Computed values

Calculations on BaSr<sub>3</sub>O<sub>3</sub> in Imm2 with PBEsol+D3(BJ) yield a computed minimum direct band gap of 0.310 eV.
With HSE06, we obtain for Sr<sub>2</sub>BaBN<sub>3</sub> in P4/mmm a computed minimum direct band gap of 0.945 eV.
With TASK, we obtain for CsSbTe<sub>2</sub> in R3m (+3.6% [0001]/[11-20] shear strain) a computed minimum direct band gap of 1.796 eV.
Calculations on CsYO<sub>2</sub> in P6<sub>3</sub>/mmc (at a pressure of 10 GPa) with HSE06 yield a computed minimum direct band gap of 4.521 eV.
Calculations on C<sub>2</sub>H<sub>4</sub>S<sub>2</sub> in Pna2<sub>1</sub> (at a pressure of 4.5 GPa) with r2SCAN+D3(BJ) yield a computed minimum direct band gap of 2.184 eV.
With B3PW91, we obtain for TlC<sub>4</sub>O<sub>2</sub>F<sub>2</sub> in P-1 (+1.5% axial strain in the [010] direction) a computed minimum direct band gap of 4.469 eV.
Experimentally, LaH3 (Fm-3m) has an optical gap of 1.87 eV. Calculations on LaH<sub>3</sub> in P6<sub>3</sub>/mmc with revM06 yield a computed minimum direct band gap of 4.757 eV.
Calculations on MgCdSe<sub>2</sub> in Amm2 with WC yield a computed minimum direct band gap of 1.282 eV.
Calculations on TaMoReSe6 in Cm (+0.75% shear strain between [001] and [010]) with HSE06+D3(BJ) yield a computed minimum direct band gap of 1.369 eV.
Calculations on In<sub>2</sub>CN<sub>2</sub>O<sub>2</sub> in P6<sub>3</sub>/mmc with DD-r2SCANH yield a computed minimum direct band gap of 4.096 eV.
Calculations on PbCd<sub>2</sub>STe<sub>2</sub> in Imm2 with r2SCAN yield a computed minimum direct band gap of 1.589 eV.
Calculations on C10H6Se2 in P-1 (on the lattice of C10H6S2) with HSE06+D3 yield a computed minimum direct band gap of 3.164 eV and a hole eff. mass (directional harmonic avg.) of 2.050 mₑ.
With HSE06, we obtain for Pb4CdS2Se3 in R-3m a computed minimum direct band gap of 0.922 eV, a hole eff. mass (directional harmonic avg.) of 0.216 mₑ, a Voigt–Reuss–Hill shear modulus of 23.30 GPa, a Hill-averaged Young's modulus of 61.48 GPa, a C11 of 84.59 GPa and a C12 of 43.65 GPa.
With DD-r2SCANH, we obtain for C<sub>2</sub>H<sub>6</sub>Br<sub>5</sub>SeTa in Cmc2<sub>1</sub> (biaxially strained by +1.6% in the (100) plane, cell otherwise fixed) a computed minimum direct band gap of 4.136 eV.
With HSEsol, we obtain for Zn3Ga2Se6 in R3 a computed minimum direct band gap of 2.116 eV.
With HSE06@PBE, we obtain for an isolated sheet of HfSn<sub>2</sub>S<sub>6</sub> (biaxial in-plane strain ε = +4.8%) a computed minimum direct band gap of 2.084 eV.
With GW (G0W0 from r2SCAN), we obtain for Mg<sub>3</sub>SSe<sub>2</sub> in P3m1 a computed minimum direct band gap of 4.469 eV.
Calculations on Cu<sub>2</sub>CdCl<sub>4</sub> in I-42m with GFN1-xTB (tight binding) yield a computed minimum direct band gap of 2.477 eV.
With HSE06, we obtain for HfTiO<sub>4</sub> in P-42<sub>1</sub>m ((001) in-plane biaxial strain of +0.5%) a computed minimum direct band gap of 4.021 eV.
With HSE06+D3, we obtain for CBrN in I4mm a computed minimum direct band gap of 6.684 eV.
Calculations on Ba<sub>2</sub>Sc<sub>2</sub>O<sub>5</sub> in Pbam (at a pressure of 6 GPa) with PBEsol yield a computed minimum direct band gap of 2.998 eV.
With SCAN, we obtain for BaCa<sub>2</sub>GaO<sub>4</sub>F in I4/mcm (using the BaSr<sub>2</sub>GaO<sub>4</sub>F cell parameters) a computed minimum direct band gap of 4.340 eV.
With HSE06, we obtain for Cs<sub>3</sub>K<sub>2</sub>AuSb<sub>2</sub> in R-3m a computed minimum direct band gap of 1.926 eV.
Calculations on InAl<sub>6</sub>P<sub>6</sub>Sb in R3m (using the GaAl<sub>6</sub>P<sub>6</sub>Sb cell parameters) with HSE06 yield a computed minimum direct band gap of 1.325 eV.
With WC, we obtain for Ca3PBrCl2 in P4/mmm a computed minimum direct band gap of 1.541 eV.
Calculations on K<sub>2</sub>O in Pnma with DD-PBE0 yield a computed minimum direct band gap of 4.801 eV and a median energy of optical excitations of 10.21 eV.
Calculations on PbLiSeF in P4/nmm with r2SCAN-L yield a computed minimum direct band gap of 1.688 eV.
Calculations on Ge<sub>2</sub>Sn<sub>4</sub>Se<sub>5</sub>Te in P3m1 (+4.5% [1-100]/[11-20] shear strain) with AM05 (remark: doubtful: the gap is so narrow that the bands may be crossed or inverted) yield a computed minimum direct band gap of 0.209 eV.
Calculations on La<sub>2</sub>AgAs<sub>2</sub>O in C2/m (+1.6% axial strain in the [001] direction) with GAM yield a computed minimum direct band gap of 0.249 eV.
With PBE0-1/3, we obtain for Ca2PtO4 in Cmmm a computed minimum direct band gap of 5.078 eV.
Measurements on unstrained LaBi2O4Cl (P21/c) find a band gap of 2.79 eV (powder, optical absorption edge). Calculations on LaBi<sub>2</sub>O<sub>4</sub>Cl in P4/mmm (using the TmBi<sub>2</sub>O<sub>4</sub>Cl cell parameters) with HSE06 yield a computed minimum direct band gap of 2.875 eV.
Calculations on SO2Cl2 in Fdd2 (at 2 GPa) with r2SCAN+D3(BJ) (remark: doubtful: it relaxed to a cell whose proportions differ from the given one's by over 8%) yield a computed minimum direct band gap of 4.453 eV.